Calculations on Ba2ZrPbO6 (Fm-3m) (biaxial ε∥ = -3%, (001) plane) with PBE+rVV10L yield a calculated band gap of 2.37 eV.
With DFT (PBEsol), we obtain for ZrSi3O8 (P-4m2) (biaxial ε∥ = -3%, (001) plane) a calculated band gap of 4.49 eV.
With HSE06@PBE, we obtain for alpha-quartz-type gallium arsenate (biaxial ε∥ = +1.6%, (10-10) plane) a calculated band gap of 5.09 eV.
With DFT (PBEsol), we obtain for TaRe3S4Te4 (R3m) a calculated band gap of 0.00 eV.
Calculations on Cs4NaLiSb2Cl12 (I4/mmm) (-1% uniaxial strain along [001]) with DFT (PBEsol) yield a calculated band gap of 1.05 eV.
With GW (G0W0@PBE), we obtain for Mo4Se3Te5 (Pm) a calculated band gap of 0.91 eV.
Calculations on HgZnSeTe (P3m1) (biaxial ε∥ = -1.5%, (11-20) plane) with DFT-LDA yield a calculated band gap of 0.00 eV.
Calculations on HfZrSi2O8 (Amm2) (at 1.5 GPa) with HSE06@PBE yield a calculated band gap of 4.53 eV.
With DFT (PBEsol), we obtain for Mo3Mn3IrAu (Pm) a calculated band gap of 0.00 eV.
Calculations on Ca8ZnCuO10 (R-3m) with DFT (PBE) yield a calculated band gap of 0.00 eV.
Calculations on SiC (silicon carbide) (P3m1) (uniaxially strained by +3% along [0001]) with RPBE yield a calculated band gap of 1.69 eV. As measured, unstrained SiC (4H, P63mc) has a band gap of 3.26 eV (below 5 K).
Calculations on K2HgO2 (I4/mmm) (+1% uniaxial strain along [110]) with WC yield a calculated band gap of 2.18 eV.
Calculations on In2Ga4As5Sb (P3m1) (uniaxially strained by +2% along [11-20]) with PBE+D3 yield a calculated band gap of 0.00 eV.
With HSE06@PBE, we obtain for a sheet of Bi2Sb4Se6Te3 (-2.4% biaxial strain in its plane) a calculated band gap of 1.45 eV.
With DFT-LDA, we obtain for 4H-zinc sulfide (+1.6% biaxial strain parallel to (10-10), zero out-of-plane strain) a calculated band gap of 2.18 eV. In the lab, unstrained ZnS (4H, P63mc) shows a band gap of 3.85 eV.
Calculations on V2GeO (Cmmm) (16 GPa) with revTPSS yield a calculated band gap of 0.00 eV.
With r2SCAN meta-GGA, we obtain for Nd2O2Se (neodymium oxyselenide) (P-3m1) a calculated band gap of 1.03 eV.
Calculations on cubic rubidium hexabromostannate with GW (G0W0@PBE) yield a calculated band gap of 3.29 eV.
Calculations on Rb2TaNbO6 (Fm-3m) (lattice fixed to that of K2TaNbO6) with GW (G0W0@PBE) yield a calculated band gap of 2.59 eV.
With GLLB-SC, we obtain for MgCd2ZnSe4 (I-4) a calculated band gap of 2.28 eV.
With rev-vdW-DF2, we obtain for BaPdCdGa2 (P4/nmm) a calculated band gap of 0.00 eV.
With HSE06@PBE, we obtain for MgCd5Se3Te3 (P3m1) (uniaxially strained by +1% along [0001]) a calculated band gap of 1.00 eV.
With PBEsol+D3(BJ), we obtain for Ca (calcium) (Fm-3m) (8 GPa) a calculated band gap of 0.00 eV. In experiments on Ca (phase not stated) at ambient pressure, the band gap is 0 eV (metallic, no gap).
Calculations on TiNbRu4Al2 (P4/mmm) (+1% biaxial strain in the (001) plane) with WC yield a calculated band gap of 0.00 eV.
Calculations on MgNiTi2O6 (R3) (biaxial ε∥ = +1%, (0001) plane) with HSE06 hybrid DFT yield a calculated band gap of 4.38 eV.
Calculations on AlN (aluminum nitride) (P63/mmc) with GW (G0W0@PBE) yield a calculated band gap of 3.26 eV. In the lab, AlN (phase not stated) shows a band gap of 6.2 eV (extrapolated to 0 K, Varshni fit).
With HSE06@PBE, we obtain for Sn2SSe (R-3m) (at 2 GPa) (remark: doubtful: the gap is so narrow that the bands may be crossed or inverted) a calculated band gap of 0.14 eV.
Calculations on HfZrNbN3 (P3m1) (uniaxially strained by +1.5% along [0001]) with DFT (PBE) yield a calculated band gap of 0.00 eV.
With r2SCAN meta-GGA, we obtain for a free-standing 2D crystal of Zr2TaTiSe8 a calculated band gap of 0.00 eV.
Calculations on TiSiC2 (P3m1) with optB88-vdW yield a calculated band gap of 0.87 eV.
With PBEsol+SOC, we obtain for MnTe (manganese telluride) (P63/mmc) a calculated band gap of 0.00 eV. Experimentally, it has a band gap of 1.3 eV (roughly, an indirect gap, at liquid-helium temperature, on a bulk sample).
With DFT (PBE), we obtain for Ga7P6As (Cm) a calculated band gap of 1.53 eV.